Calculated properties

- L12 Pt3Ni: BLYP elastic constant C44 75.21 GPa, maximum local spin moment 0.770 μB, νH 0.368, polycrystalline longitudinal elastic wave velocity vl 3.946 km s⁻¹, polycrystalline transverse sound velocity 1.804 km s⁻¹, ΘD (elastic) 243.1 K
- Ga3PAs2 (P3m1): GFN1-xTB (tight binding) elastic constant C44 28.47 GPa, νH 0.278, Vickers hardness (empirical model) 4.770 GPa, polycrystalline longitudinal elastic wave velocity vl 4.729 km s⁻¹, polycrystalline transverse sound velocity 2.621 km s⁻¹, ΘD (elastic) 303.6 K
- Fe3Co2Pt (P4/mmm): MACE-MPA-0 (machine-learned potential) elastic constant C44 126.4 GPa, νH 0.356, polycrystalline longitudinal elastic wave velocity vl 5.079 km s⁻¹, polycrystalline transverse sound velocity 2.399 km s⁻¹, ΘD (elastic) 345.9 K
- Fe2Mn3 (I4/mmm): PET-OMat-S (machine-learned potential) (remark: not the ground state) elastic constant C44 118.0 GPa, νH 0.328, polycrystalline longitudinal elastic wave velocity vl 5.791 km s⁻¹, polycrystalline transverse sound velocity 2.929 km s⁻¹, ΘD (elastic) 438.2 K
- Ru3Co2Ga5 (R-3m): SevenNet-0 (machine-learned potential) elastic constant C44 51.35 GPa
- TiN (Fm-3m), on the lattice of InN: r²SCAN elastic constant C44 125.7 GPa, νH 0.137 [measured: unstrained TiN (cubic, Fm-3m): Poisson's ratio = 0.19]
- Hf3Si3N8 (P-6): PET-OMAD-S+D3(BJ) (machine-learned potential) elastic constant C44 47.90 GPa, νH 0.357, polycrystalline longitudinal elastic wave velocity vl 5.424 km s⁻¹, polycrystalline transverse sound velocity 2.560 km s⁻¹, ΘD (elastic) 363.3 K
- ZrO2 (P42/nmc): PET-OMat-S+D3(BJ) (machine-learned potential) elastic constant C44 33.77 GPa, νH 0.318 [measured: Poisson's ratio = 0.31 (tetragonal, TZP ceramic)]
- LiSr4Mg (I422): MACE-MPA-0 (machine-learned potential) elastic constant C44 9.82 GPa
- Ge9Si (I-4m2): PET-OMAD-S (machine-learned potential) elastic constant C44 50.92 GPa, νH 0.245, Vickers hardness (empirical model) 6.199 GPa, polycrystalline longitudinal elastic wave velocity vl 4.911 km s⁻¹, polycrystalline transverse sound velocity 2.854 km s⁻¹, ΘD (elastic) 334.1 K
- Al3B3N5P (P3m1): PBE+D3(BJ) elastic constant C44 -0.52 GPa
- bcc W: PBE elastic constant C44 138.6 GPa [measured: C44 = 151 GPa (bcc, single crystal, 298 K)]
- InGa4AlSb6 (P3m1): PET-MAD-S 1.6 (machine-learned potential) elastic constant C44 21.96 GPa
- ZrMoN2 (P-6): PET-OMat-S (machine-learned potential) elastic constant C44 137.0 GPa, νH 0.288, polycrystalline longitudinal elastic wave velocity vl 7.575 km s⁻¹, polycrystalline transverse sound velocity 4.130 km s⁻¹, ΘD (elastic) 602.0 K
- Fe3PtNi (P4mm): PET-OMat-S (machine-learned potential) elastic constant C44 95.45 GPa
- Ba3CdSb2O9 (P-3m1): SevenNet-0 (machine-learned potential) elastic constant C44 54.47 GPa, νH 0.275, polycrystalline longitudinal elastic wave velocity vl 5.338 km s⁻¹, polycrystalline transverse sound velocity 2.972 km s⁻¹, ΘD (elastic) 399.2 K
- 2H-InAs: GFN1-xTB (tight binding) elastic constant C44 11.31 GPa, νH 0.373, Vickers hardness (empirical model) 2.217 GPa, polycrystalline longitudinal elastic wave velocity vl 3.600 km s⁻¹, polycrystalline transverse sound velocity 1.619 km s⁻¹, ΘD (elastic) 178.8 K [measured: InAs (F-43m): Poisson's ratio = 0.282 (isotropic average of measured elastic constants), longitudinal speed of sound = 4.35 km/s, transverse speed of sound = 2.35 km/s, Debye temperature = 249 K (bulk value); InAs (sphalerite, F-43m): Vickers hardness = 3.3 GPa]
- Ag3NbS4 (P-43m): PBEsol elastic constant C44 9.33 GPa, νH 0.289, polycrystalline longitudinal elastic wave velocity vl 3.372 km s⁻¹, polycrystalline transverse sound velocity 1.836 km s⁻¹, ΘD (elastic) 205.7 K
- CuAu-ordered Ga2AsSb: PBEsol (remark: doubtful) elastic constant C44 42.34 GPa, νH 0.270, Vickers hardness (empirical model) 4.849 GPa, polycrystalline longitudinal elastic wave velocity vl 4.322 km s⁻¹, polycrystalline transverse sound velocity 2.426 km s⁻¹, ΘD (elastic) 272.8 K
- Y6ScInN8 (R-3m): PET-OMat-S (machine-learned potential) elastic constant C44 95.64 GPa, νH 0.230, polycrystalline longitudinal elastic wave velocity vl 7.091 km s⁻¹, polycrystalline transverse sound velocity 4.199 km s⁻¹, ΘD (elastic) 573.1 K
- ScInO3 (R32): MACE-MPA-0 (machine-learned potential) elastic constant C44 68.09 GPa, νH 0.313, polycrystalline longitudinal elastic wave velocity vl 6.789 km s⁻¹, polycrystalline transverse sound velocity 3.545 km s⁻¹, ΘD (elastic) 506.7 K
- Ti4Co5Pt (P4/mmm): SevenNet-l3i5 (machine-learned potential) elastic constant C44 45.05 GPa, νH 0.398
- ZnCdSe2 (P3m1): PET-OMAD-S (machine-learned potential) elastic constant C44 17.55 GPa, νH 0.341, polycrystalline longitudinal elastic wave velocity vl 3.841 km s⁻¹, polycrystalline transverse sound velocity 1.889 km s⁻¹, ΘD (elastic) 215.4 K
- TiMoSi (P-62m): SevenNet-0 (machine-learned potential) elastic constant C44 58.09 GPa, νH 0.370, polycrystalline longitudinal elastic wave velocity vl 6.074 km s⁻¹, polycrystalline transverse sound velocity 2.755 km s⁻¹, ΘD (elastic) 373.6 K
- HgZnS2 (P3m1): PET-OMAD-S+D3(BJ) (machine-learned potential) elastic constant C44 18.78 GPa
- ScLaBiAlO6 (R3): CHGNet 0.3.0 (machine-learned potential) elastic constant C44 55.95 GPa, νH 0.317, polycrystalline longitudinal elastic wave velocity vl 5.532 km s⁻¹, polycrystalline transverse sound velocity 2.864 km s⁻¹, ΘD (elastic) 412.3 K
- ZrNbSiN (R3m): MACE-MPA-0 (machine-learned potential) elastic constant C44 66.11 GPa, νH 0.333, polycrystalline longitudinal elastic wave velocity vl 5.406 km s⁻¹, polycrystalline transverse sound velocity 2.702 km s⁻¹, ΘD (elastic) 367.2 K
- Zn4SSeTe2 (P3m1): PET-OMAD-S (machine-learned potential) elastic constant C44 21.26 GPa, νH 0.303, polycrystalline longitudinal elastic wave velocity vl 4.090 km s⁻¹, polycrystalline transverse sound velocity 2.174 km s⁻¹, ΘD (elastic) 249.6 K
- C4Si (R-3m): GFN1-xTB (tight binding) elastic constant C44 214.3 GPa, νH 0.207, Vickers hardness (empirical model) 36.82 GPa, polycrystalline longitudinal elastic wave velocity vl 14.16 km s⁻¹, polycrystalline transverse sound velocity 8.606 km s⁻¹, ΘD (elastic) 1435 K
- LiNbP2 (R-3m): PET-MAD-S 1.6 (machine-learned potential) elastic constant C44 31.10 GPa, νH 0.286, polycrystalline longitudinal elastic wave velocity vl 5.296 km s⁻¹, polycrystalline transverse sound velocity 2.898 km s⁻¹, ΘD (elastic) 373.9 K
- WRu3 (Pm-3m): r²SCAN+rVV10 elastic constant C44 250.8 GPa, νH 0.269, polycrystalline longitudinal elastic wave velocity vl 6.412 km s⁻¹, polycrystalline transverse sound velocity 3.607 km s⁻¹, ΘD (elastic) 495.0 K
- CaZnO2 (P3m1): rigid-ion Morse (force field) elastic constant C44 3.02 GPa, νH 0.446, polycrystalline longitudinal elastic wave velocity vl 5.260 km s⁻¹, polycrystalline transverse sound velocity 1.641 km s⁻¹, ΘD (elastic) 225.8 K